Computed values

Calculations on LuSc$_2$Tc (Fm-3m, #225) with r²SCAN+rVV10 yield a formation energy of 0.06 eV/atom.
With r²SCAN, we obtain for Ca$_4$Mg (P6$_3$/mmc, #194) a formation energy of 0.05 eV/atom.
With r²SCAN+rVV10, we obtain for Ba$_2$N$_3$ (P-1, #2) a formation energy of -0.70 eV/atom.
With r²SCAN, we obtain for B$_4$MoW (P-6m2, #187) a formation energy of -0.36 eV/atom.
With r²SCAN, we obtain for Ca$_3$Ge$_3$S$_4$Te$_2$ (P-3m1, #164) a formation energy of -1.21 eV/atom.
With GGA-PBEsol, we obtain for Na2ZnBr4 (Pmn21) a formation energy of -1.23 eV/atom.
With r²SCAN+rVV10, we obtain for InMo$_6$S$_8$ Chevrel phase a formation energy of -0.78 eV/atom.
With r²SCAN, we obtain for LiNaO$_4$S (P1, #1) a formation energy of -1.95 eV/atom.
With r²SCAN, we obtain for S$_2$SnZn (Pbcn, #60) a formation energy of -0.69 eV/atom.
Calculations on IrSbSr (P2$_1$3, #198) with r²SCAN yield a formation energy of -0.70 eV/atom.
With r²SCAN+rVV10, we obtain for RhRuSb$_2$ (Pmn2$_1$, #31) a formation energy of -0.40 eV/atom.
Calculations on RbAlH4 (F-43m) with r²SCAN yield a formation energy of -0.17 eV/atom.
With r²SCAN, we obtain for In7Ga3Sn (I4mm) a formation energy of 0.07 eV/atom.
Calculations on Fe$_3$SbSn$_2$ (P6/mmm, #191) with r²SCAN yield a formation energy of 0.07 eV/atom.
With r²SCAN+rVV10, we obtain for HgKP (P6$_3$/mmc, #194) a formation energy of -0.39 eV/atom.
Calculations on Cl$_6$K$_2$LiV (Fm-3m, #225) with r²SCAN+rVV10 yield a formation energy of -2.05 eV/atom.
Calculations on Ba2ZrTiO6 (P4mm) with HSE yield a formation energy of -3.32 eV/atom.
With r²SCAN+rVV10, we obtain for CsHgSiTe$_3$ (C2/m, #12) a formation energy of -0.49 eV/atom.
With r²SCAN+rVV10, we obtain for CdHgSiTe$_4$ (Pc, #7) a formation energy of -0.24 eV/atom.
With r²SCAN+rVV10, we obtain for Na4InBr5 (I4/mmm) a formation energy of -1.54 eV/atom.
Calculations on coloradoite (HgTe) with r²SCAN yield a formation energy of -0.20 eV/atom. As measured, it has a formation enthalpy of -33.89 kJ/mol.
With r²SCAN, we obtain for LiTa(BO3)2 (R-3) a formation energy of -2.73 eV/atom.
Calculations on BaIr$_4$Sb$_{12}$ (Im-3, #204) with r²SCAN yield a formation energy of -0.45 eV/atom.
Calculations on PbPd$_3$S$_2$Sn (R-3m, #166) with r²SCAN yield a formation energy of -0.47 eV/atom.
With GGA-PBE, we obtain for LiNiSi$_2$ (Cmcm, #63) a formation energy of -0.41 eV/atom.
With HSE06+D3, we obtain for lautite (AsCuS) a formation energy of -0.22 eV/atom. Experimentally, it has a formation enthalpy of -64.3 kJ/mol (at 298 K, by electromotive force measurements).
Calculations on LaYBe4C4 (P4/mmm) with r²SCAN yield a formation energy of -0.20 eV/atom.
Calculations on GaIrOsTi (F-43m, #216) with r²SCAN yield a formation energy of -0.73 eV/atom.
With r²SCAN, we obtain for CuO$_4$Tb$_2$ (I4/mmm, #139) a formation energy of -2.98 eV/atom.
Calculations on AgMgO$_2$ (P6$_3$/mmc, #194) with r²SCAN yield a formation energy of -1.38 eV/atom.
With r²SCAN, we obtain for NaAg2SbO4 (P2/c) a formation energy of -1.14 eV/atom.
Calculations on BiBrSe (Pmn2$_1$, #31) with r²SCAN+rVV10 yield a formation energy of -0.59 eV/atom.